Computed values

Mn-Fe-Co compound MnFe2Co3 (P4/mmm, #123), (110) biaxial strain, ε = -2.4% by DFT (LDA) => net magnetization 2.29 μB/atom
europium iron germanide (EuFeGe3) (I4mm, #107) by N12 => net magnetization 1.32 μB/atom
Co3SiAl2 (P4/mmm, #123) by DFT-PBEsol => net magnetization 0.19 μB/atom
Mn-Ni compound MnNi5 (Cmmm, #65) by DFT (LDA) => net magnetization 0.94 μB/atom
Mn-Rh-Al compound MnRh2Al3 (P4/mmm, #123), (110) biaxial strain, ε = +2% by MS1 => net magnetization 0.32 μB/atom
lithium iron fluoride (LiFeF4) (Cmmm, #65), +1.6% [100] uniaxial strain by r2SCAN+rVV10 => net magnetization 0.00 μB/atom
Co3Si (Pm-3m) by PBEsol+SOC => net magnetization 0.67 μB/atom
Co-Pt-Ni compound CoPtNi2 (P4/mmm, #123) by DFT-PBEsol => net magnetization 0.91 μB/atom
Co-Ni compound Co3Ni (Pm-3m, #221) by N12 => net magnetization 1.34 μB/atom
rutile VO2, -1% [110] uniaxial strain by DFT (LDA) => net magnetization 0.32 μB/atom
NiP2O6 (C2/m, #12), fixed NiV2O6 cell by DFT-HSE06 => net magnetization 0.22 μB/atom
FePtRhGe (F-43m) by DFT-HSE06 (remark: doubtful: the run may have ended in a false, metastable or unconverged electronic or spin state) => net magnetization 1.01 μB/atom
β-Co2As2O7 (C2/m, #12), 10 GPa by DFT-HSE06 => net magnetization 0.55 μB/atom
fct PtFe by DFT-r2SCAN => net magnetization 1.78 μB/atom [lab value: net moment 1.7 μB/atom]
MnSr2TeO6 (I4/m, #87) by DFT-PBEsol (remark: not the ground state) => net magnetization 0.50 μB/atom
gadolinium niobium oxide (GdNbO4) (I41/amd, #141), fixed GdVO4 cell by PBE0 => net magnetization 1.17 μB/atom
Ni-Cu compound NiCu3 (C2/m, #12) by DFT-r2SCAN => net magnetization 0.09 μB/atom
cadmium cobalt sulfide (CdCoS2) (P-4m2, #115) by r2SCAN+SOC (remark: not the ground state) => net magnetization 0.75 μB/atom
Gd-Co-Ir-Pt compound GdCo2IrPt2 (Imma, #74) by DFT-PBEsol => net magnetization 1.52 μB/atom
lithium ruthenium chloride (LiRuCl6) (P-1, #2) by DFT-r2SCAN => net magnetization 0.00 μB/atom
Mn-Pt-Ni compound Mn2PtNi9 (P-3m1, #164) by MN15-L => net magnetization 1.26 μB/atom
Hf-Co-Ag compound HfCo2Ag (P4/mmm, #123) by rVV10 => net magnetization 0.21 μB/atom
Nd-Ir-Pt compound Nd2Ir3Pt (R-3m, #166) by DFT-HSE06 => net magnetization 1.03 μB/atom
half-Heusler CoMnTe by TM => net magnetization 1.33 μB/atom
Ru-Co-Ni compound Ru2Co2Ni (P2/m, #10), (001) biaxial strain, ε = -3% by rev-vdW-DF2 => net magnetization 0.70 μB/atom
Co-Ni-Ga-Hg compound Co2Ni2Ga3Hg (Fmmm, #69) by rev-vdW-DF2 => net magnetization 0.19 μB/atom
hafnium iron sulfide (HfFe5S6) (P-31m, #162) by AM05+SOC (remark: not the ground state) => net magnetization 0.49 μB/atom
L10 CoPt (P4/mmm), +2.4% uniaxial strain along [110], other dimensions held by DFT-r2SCAN => net magnetization 1.23 μB/atom [lab value: unstrained CoPt (P4/mmm): net moment 1.2 μB/atom]
MnHgSeTe (Cm) by WC => net magnetization 0.00 μB/atom
Mn-Co-Zn compound Mn2CoZn (P4mm, #99), (100) biaxial strain, ε = -1.5% by PBEsol+SOC => net magnetization 1.64 μB/atom
CmPd2 (Fd-3m, #227) by DFT-PBEsol (remark: not the ground state) => net magnetization 2.33 μB/atom
lanthanum cobalt nickel phosphide (LaCoNiP2) (I-4m2, #119), (001) biaxial strain, ε = -1% by DFT-HSE06 => net magnetization 0.43 μB/atom